Calculated properties

Pt2Si (I4/mmm), +1.2% biaxial strain in the (100) plane; r²SCAN+D3(BJ)-ATM+SOC; volume 15.4 Å3/atom; vs experimental value: unstrained Pt2Si (I4/mmm): volume 15.49 Å³/atom (diffraction)
orthorhombic ordered Si₁.₅Ge₀.₅C (C222, orthorhombic), at 3 GPa; PET-OMAD-S (machine-learned potential); volume 13.0 Å3/atom
cubic H₈P₂ClF (F-43m, cubic); r²SCAN; volume 11.0 Å3/atom
ilmenite SnZnO₃, +0.5% uniaxial strain along [0001]; rigid-ion Morse (force field); volume 11.3 Å3/atom
monoclinic Cu₃NiCo (Cm, monoclinic); PBEsol; volume 10.9 Å3/atom
VCoGe (P63mc); PET-OMat-S (machine-learned potential); volume 13.0 Å3/atom
YZr4O10 (I4/m); r²SCAN; volume 11.4 Å3/atom
Ag5Al6 (Immm); PBEsol; volume 16.8 Å3/atom
hexagonal MnGe (P6/mmm, hexagonal), spins alternating (0001) planes; r²SCAN; volume 15.2 Å3/atom
tetragonal TaCs₂Cl₄I₂ (I4/mmm, tetragonal); LDA; volume 30.9 Å3/atom
tetragonal CeSi₂ (I4₁/amd, tetragonal); r²SCAN; volume 19.8 Å3/atom
tetragonal Al₃B₂Sb₅ (I-4m2, tetragonal), -3% biaxial strain in the (001) plane; PBEsol; volume 23.5 Å3/atom
Lu2NO (P4/mmm); SevenNet-l3i5 (machine-learned potential); volume 12.9 Å3/atom
tetragonal Ni₁₂Pd₃Mn (P4/mmm, tetragonal); HISS; volume 12.9 Å3/atom
orthorhombic Al₄Cu₃PtTa₄ (Amm2, orthorhombic), at 10 GPa; r²SCAN; volume 14.0 Å3/atom
tetragonal Ru₂LaGeSi (I4mm, tetragonal), +0.75% biaxial strain in the (001) plane; PET-MAD-S 1.6 (machine-learned potential); volume 18.5 Å3/atom
rhombohedral Sc₃S₂ (R-3m, rhombohedral), -1.5% biaxial strain in the (10-10) plane; PBEsol; volume 18.6 Å3/atom
cubic SnTi₃ (Pm-3m, cubic); vdW-DF-C09; volume 17.6 Å3/atom
SiP2O6F2 (P-3), -1.5% biaxial strain in the (0001) plane; HSE06+D3; volume 11.5 Å3/atom
AuCu3-type Al₃Pu, +4.5% biaxial strain in the (001) plane; PBEsol; volume 19.7 Å3/atom
YZnGa2 (P4/nmm); PBEsol; volume 19.0 Å3/atom
K2Au2SeS5 (C2); PBEsol; volume 25.3 Å3/atom
tetragonal CoTa₂ (I4/mcm, tetragonal), -0.8% uniaxial strain along [001]; PET-OMAD-S (machine-learned potential); volume 15.0 Å3/atom; vs experimental value: unstrained CoTa2 (I4/mcm): volume 15.49 Å³/atom (diffraction)
Hg3S2Te (Cm); Stillinger-Weber (force field); volume 27.6 Å3/atom